First-principles data

1. α-Sn (space group Fd-3m): r2SCAN+D3(BJ) electronic DOS in a window of about ±0.2 eV centered on the Fermi energy 0.023 states/eV per atom
2. MoReS3Se (space group P3m1): PBEsol magnetic moment per atom 0.00 Bohr magnetons per atom
3. tetragonal ordered Cd0.5Hg0.5Se (space group P-4m2), -1.5% biaxial strain in the (001) plane: PBE wavenumber of the lowest-lying optical phonon at the Brillouin zone centre (negative if imaginary) 24.23 cm^-1
4. trigonal AlScIn4N6 (space group P3m1): r²SCAN theoretical band gap 1.08 eV
5. cubic Zn3As2 (space group Pn-3m), on the lattice of Zn3P2: PW91 (remark: doubtful) electronic DOS in a window of about ±0.2 eV centered on the Fermi energy 0.131 states/eV per atom
6. ordered WSe0.5Te1.5, 2D sheet, +3% uniaxial strain in its plane, at right angles to a shortest lattice vector, other dimensions held: PBE (remark: doubtful) IP 4.69 eV
7. orthorhombic Hf2BiKO6 (space group Amm2): RPBE formation energy per atom -2.57 eV atom⁻¹
8. rhombohedral AlScCO (space group R-3m): r²SCAN volume per atom 11.6 A^3/atom [observed: volume 11.55 Å³/atom (293 K, diffraction)]
9. trigonal AgLaOSe (space group P3m1): PBEsol theoretical band gap 0.00 eV
10. rhombohedral ZnPbSe2 (space group R3m), at 4.5 GPa: GLLB-SC theoretical band gap 0.67 eV
11. rhombohedral MoSTe (space group R3m), -3% biaxial strain in the (0001) plane: LDA energy difference ΔE with respect to the unstrained lattice 27.37 meV atom⁻¹, direction-averaged in-plane stress σ_ip (positive for tension) -7.470 GPa
12. orthorhombic MoReO6 (space group Cmmm): PET-MAD-S 1.6 (machine-learned potential) wavenumber of the lowest-lying optical phonon at the Brillouin zone centre (negative if imaginary) -95.50 cm^-1
13. trigonal TiMoHfO6 (space group P3m1): mBJ magnetic moment per atom 0.22 Bohr magnetons per atom
14. tetragonal Sc2BaSi2 (space group P4mm): PBE ρ 2.795 g cm⁻³, mean nearest-neighbour (NN) spacing 2.786 Å, lattice constant a 4.814 Å, cell length c 7.268 Å, average Ba-site bond length (first coordination sphere) 3.225 Å
15. rhombohedral AlGa3In3Sb7 (space group R3m), -3% uniaxial strain along [0001], other dimensions held: PBE energy difference ΔE with respect to the unstrained lattice 8.060 meV atom⁻¹, stress along the uniaxial loading direction (positive for tension) -2.606 GPa
16. orthorhombic Fe2ReYSi2 (space group Cmmm): optB88-vdW volume per atom 15.1 A^3/atom
17. orthorhombic W2Ti (space group Fmmm): PBEsol electronic DOS in a window of about ±0.2 eV centered on the Fermi energy 1.015 states/eV per atom, Fermi-surface average of v_F 4.473 10⁵ m/s
18. trigonal Ni4Pt3Ge3Si (space group P3m1), -0.8% biaxial strain in the (0001) plane: r²SCAN lattice constant a 3.868 Å, cell length c 12.08 Å, ρ 11.31 g cm⁻³, mean nearest-neighbour (NN) spacing 2.395 Å, d_min(Ni–first shell) 2.270 Å, largest Ni–ligand distance in the first coordination shell 2.884 Å
19. monoclinic ordered Pb2ZnSe0.5Te2.5 (space group Pm), +1% uniaxial strain along [100]: PBE volume per atom 34.8 A^3/atom
20. Ga4In2Se3S3, 2D sheet, +6% uniaxial strain along a shortest lattice vector, other dimensions held: PBEsol energy difference ΔE with respect to the unstrained lattice 21.13 meV atom⁻¹, in-plane uniaxial stress (+ tensile, − compressive) 3.592 N/m
21. triclinic SnNa4O4 (space group P-1), -2% uniaxial strain along [001]: PBE energy difference ΔE with respect to the unstrained lattice 1.111 meV atom⁻¹, stress along the uniaxial loading direction (positive for tension) -1.031 GPa
22. rhombohedral HfZn2GeO6 (space group R3): PBEsol CBM effective mass 0.30 m_0
23. rhombohedral AuScO2 (space group R-3m), at 10 GPa: PBEsol lattice constant a 3.126 Å, cell length c 18.05 Å, ρ 8.936 g cm⁻³, mean nearest-neighbour (NN) spacing 2.019 Å, average distance from the Sc site to its 6 nearest neighbors 2.065 Å
24. InI, 2D sheet: LDA IP 4.83 eV